orthorhombic Mg₂AsN₃ (Cmc2₁) by r2SCAN => bulk modulus K 145 GPa
tetragonal ordered CdS₀.₅Se₀.₅ (I4̄2d) by HSE06 (remark: without LO-TO splitting) => highest Γ-point phonon frequency 274 cm⁻¹
CsK3Au2Sb2 (Pm) by PBEsol => bulk modulus K 18 GPa
orthorhombic BiCu₃S₂Te₂ (Cmm2) by r2SCAN => V/N 23.8 Å³ per atom
orthorhombic Ni₂Te (Cmcm), (010) biaxial strain, ε = +1% by r²SCAN+rVV10 => V/N 17.4 Å³ per atom
BaCd2 (Fd-3m) by SevenNet-0 (machine-learned potential) (remark: without LO-TO splitting) => highest Γ-point phonon frequency 90 cm⁻¹
rhombohedral Sc₃YC₂ (R3̄m) by r2SCAN => V/N 19.1 Å³ per atom
WC-type ruthenium monoboride, (112̄0) biaxial strain, ε = +2.4% by PBEsol => average DOS within approximately ±0.2 eV of the Fermi level 0.278 states/eV per atom, mean Fermi velocity ⟨vF⟩ 6.499 10⁵ m/s, energy difference ΔE with respect to the unstrained lattice 24.64 meV atom⁻¹, mean in-plane stress (negative in compression) 16.02 GPa
cubic TiZn₆O₈ (Fm3̄m), ε_[111] = +0.75%, uniaxial by r2SCAN => V/N 10.4 Å³ per atom
monoclinic ordered Y₂NBr₂.₅Cl₀.₅ (Cm) by r2SCAN => mean nearest-neighbour (NN) distance of chlorine for a coordination number of 3 2.771 Å, mean nearest-neighbour (NN) distance of bromine for a coordination number of 3 2.948 Å
orthorhombic PtRhWV (Pmmm) by PET-OMat-S (machine-learned potential) => heat of formation -0.35 eV per atom
γ-nitrogen, at 3 GPa by r²SCAN+D3(BJ) => minimum optical phonon frequency ω_min at the Γ point (imaginary modes negative) 98.58 cm⁻¹
stannite Cu2ZnGeS4 (I-42m), +2.4% uniaxial strain along [001], other dimensions held by HSE06 (remark: without LO-TO splitting) => highest Γ-point phonon frequency 378 cm⁻¹
tetragonal SnCdK₂S₄ (I4̄), at 2 GPa by mBEEF => V/N 27.5 Å³ per atom
chalcopyrite silver gallium selenide (I4̄2d) by r2SCAN => C44 21.01 GPa, highest zone-center phonon frequency of the computed cell 240.9 cm⁻¹, ν_VRH 0.362, longitudinal acoustic velocity (polycrystalline average) 3.819 km s⁻¹, aggregate shear-wave velocity VS 1.775 km s⁻¹, Debye temperature from elastic wave velocities 203.8 K [observed: C44 21.2 GPa (inelastic neutron scattering), Debye temperature 156 K (chalcopyrite)]
Fr2NaAlF6 (Fm-3m) by HSE06 => calculated E_gap 8.14 eV
Mg2HfO4 (Imma) by PBEsol => minimum optical phonon frequency ω_min at the Γ point (imaginary modes negative) 77.28 cm⁻¹, Tr(κL)/3 at 300 K 14.47 W m⁻¹ K⁻¹, average κL at 300 K (isotopically pure) 14.66 W m⁻¹ K⁻¹
Ta10MoW (P-1) by r²SCAN-L (remark: doubtful: it includes the strain energy of another functional's geometry) => energy of mixing ΔE_mix (reference states: Ta₅Mo and Ta₅W, both in space group C2/m) 0.142 meV atom⁻¹
RbLi2VO4 (I-42m) by PBEsol => electron effective mass m* 3.62 m0
VMo (P4/nmm) by HSE06 => minimum optical phonon frequency ω_min at the Γ point (imaginary modes negative) 142.6 cm⁻¹
orthorhombic ordered AlAs₀.₇₅Sb₀.₂₅ (Pmm2), (001) biaxial strain, ε = -0.5% by r2SCAN => maximum distance from Al to its first-shell neighbors 2.635 Å, strain perpendicular to the (001) plane 0.474 %
Ba4MgSn (P4/mmm) by HISS => average DOS within approximately ±0.2 eV of the Fermi level 0.587 states/eV per atom
rhombohedral ScK₂RbCl₆ (R3̄), ε_[112̄0] = +1.5%, uniaxial by HSE06 => calculated lowest direct bandgap 5.896 eV
triclinic MnAs₄ (P1̄) by PBEsol => average DOS within approximately ±0.4 eV of the Fermi level 0.380 states/eV per atom, highest zone-center phonon frequency of the computed cell 323.6 cm⁻¹
hexagonal CuKSe (P6₃/mmc) by HSE06 => V/N 24.7 Å³ per atom [observed: volume 24.06 Å³/atom (diffraction)]
tetragonal Zr₃Sc (P4/mmm) by HSE12 => calculated E_gap 0.00 eV
N2O (Pnma), at 4 GPa by LDA (remark: without LO-TO splitting) => highest Γ-point phonon frequency 2313 cm⁻¹
tetragonal CuNaC₂ (P4/mmm) by SG4 => heat of formation 0.47 eV per atom
MoSi2-type PdTi₂ by GAM => minimum optical phonon frequency ω_min at the Γ point (imaginary modes negative) 169.4 cm⁻¹
SrGaH5 (F-43m), on the lattice of BaGaH5 by HSE06 => calculated E_gap 3.81 eV
hexagonal calcium zinc oxysulfide (P6₃mc), ε_[112̄0] = -1.5%, uniaxial by LDA => calculated lowest direct bandgap 2.987 eV [observed: unstrained CaZnOS (P63mc): band gap 3.7 eV (experimental value quoted from Sambrook et al. 2007)]
rhombohedral GaTi₂N (R3m) by r2SCAN => lattice parameter a 2.984 Å, lattice constant c 20.08 Å, density ρ 5.772 g/cm3, mean nearest-neighbour distance 2.249 Å [observed: GaTi2N (hexagonal, P63/mmc): density 5.75 g/cm³ (from lattice parameters)]